Computed values

| crystal | space group | theory | result | expt. |
|---|---|---|---|---|
| CrS2 | Pa-3 | rev-vdW-DF2 | magnetic moment 0.7 μB/atom | - |
| rhombohedral Pb6ZnSTe6 | #160 | DFT-PBEsol | formation energy -0.3 eV/atom | - |
| tetragonal Ta2Ru4CuNi | #123 | SevenNet-0 (machine-learned potential) | formation energy -0.1 eV/atom | - |
| cubic monocalcium silicate perovskite | - | DFT-PBEsol | volume 9 Å³/atom | CaSiO3 (P-1): volume = 12.18 Å³/atom (diffraction) |